{"formula": "Mg2HgO3", "sg": "R-3m, no. 166", "xc": "mBEEF", "calculated minimum direct band gap [eV]": 2.567}
{"formula": "ZnHgTi2O6", "sg": "R3, no. 146", "case": "+1.2% uniaxial strain along [0001]", "xc": "HSEsol", "calculated minimum direct band gap [eV]": 3.929}
{"formula": "AlB4N5", "sg": "R3m, no. 160", "case": "+0.5% biaxial strain in the (0001) plane", "xc": "DFT (PBEsol)", "calculated minimum direct band gap [eV]": 3.823}
{"formula": "NaLuO2", "sg": "P63/mmc, no. 194", "xc": "HSE06 hybrid DFT", "calculated minimum direct band gap [eV]": 5.302}
{"formula": "GaAlO3", "sg": "R3m, no. 160", "case": "at 1.5 GPa", "xc": "HSE06+D3(BJ)", "calculated minimum direct band gap [eV]": 4.386, "experiment": "GaAlO3 (alloy, R-3c): band gap 6.45 eV (film, XPS energy-loss onset)"}
{"formula": "CdSiP2 chalcopyrite", "case": "at 2 GPa", "xc": "mBJ", "calculated minimum direct band gap [eV]": 2.026, "experiment": "CdSiP2 (chalcopyrite, I-42d) at ambient pressure: smallest direct gap 2.71 eV (90 K, thermoreflectance)"}
{"formula": "Mg2Zn2SnGeO8", "sg": "C2/m, no. 12", "xc": "HSE12", "calculated minimum direct band gap [eV]": 4.670}
{"formula": "tetradymite-type Bi2Te2Se", "sg": "R-3m, no. 166", "case": "+1.8% shear strain between [11-20] and [1-100]", "xc": "evGW0@r2SCAN", "calculated minimum direct band gap [eV]": 0.662, "experiment": "unstrained Bi2Te2Se (kawazulite, rhombohedral tetradymite-type, R-3m): band gap 0.3 eV (single crystal, 295 K, infrared reflectance with Kramers-Kronig analysis)"}
{"formula": "Ga2Si2O7", "sg": "C2/m", "case": "on the lattice of In2Si2O7", "xc": "TM", "calculated minimum direct band gap [eV]": 2.131}
{"formula": "LiAlC2O6", "sg": "R-3", "xc": "r2SCAN meta-GGA", "calculated minimum direct band gap [eV]": 6.009}
{"formula": "Zn3Hg2Te5", "sg": "R3m, no. 160", "case": "on the lattice of Cd3Hg2Te5", "xc": "SCAN0", "calculated minimum direct band gap [eV]": 1.137}
{"formula": "InGa3P3Sb", "sg": "P3m1, no. 156", "xc": "LAK", "calculated minimum direct band gap [eV]": 0.194}
{"formula": "GaAlN2", "sg": "Pmc21, no. 26", "case": "-2% biaxial strain in the (001) plane", "xc": "DFT-LDA", "calculated minimum direct band gap [eV]": 3.139}
{"formula": "Rb3K3OTe2", "sg": "Fmm2, no. 42", "xc": "HSE06 hybrid DFT", "calculated minimum direct band gap [eV]": 2.082}
{"formula": "La2Hf2O7", "sg": "C2/m, no. 12", "xc": "evGW0@r2SCAN", "calculated minimum direct band gap [eV]": 6.118}
{"formula": "CaHgO2", "sg": "P63/mmc, no. 194", "xc": "DD-RSH-CAM+SOC", "calculated minimum direct band gap [eV]": 5.451}
{"formula": "Rb4NaH5", "sg": "R-3m, no. 166", "xc": "HSE06 hybrid DFT", "calculated minimum direct band gap [eV]": 3.944, "m_h* (harmonic average over directions) [mₑ]": 1.566, "shear modulus (VRH average) [GPa]": 6.27, "E_Hill [GPa]": 16.21, "c11 [GPa]": 18.94, "c12 [GPa]": 12.45}
{"formula": "SrAl2S4", "sg": "I422, no. 97", "xc": "evGW@r2SCAN", "calculated minimum direct band gap [eV]": 6.024}
{"formula": "MgAg2GeSe4", "sg": "I-4, no. 82", "xc": "HSE06 hybrid DFT", "calculated minimum direct band gap [eV]": 1.597}
{"formula": "BaHfAs2O8", "sg": "C2/m, no. 12", "xc": "evGW@r2SCAN", "calculated minimum direct band gap [eV]": 7.796}
{"formula": "cubic TiO2", "sg": "Fm-3m, no. 225", "xc": "DFT (PBEsol)", "calculated minimum direct band gap [eV]": 1.795, "experiment": "TiO2 (anatase, I41/amd): smallest direct gap 3.5 eV"}
{"formula": "HgCd5S3Se3", "sg": "P3m1, no. 156", "xc": "WC", "calculated minimum direct band gap [eV]": 0.186}
{"formula": "beta-CuAlO2", "xc": "DD-r2SCANH", "calculated minimum direct band gap [eV]": 2.628}
{"formula": "CsRb2BiF6", "sg": "R3, no. 146", "case": "+1% biaxial strain in the (0001) plane, other dimensions held", "xc": "HSE06 hybrid DFT", "calculated minimum direct band gap [eV]": 6.214, "strain energy per atom [meV per atom]": 0.952, "average in-plane stress (tensile positive) [GPa]": 0.619}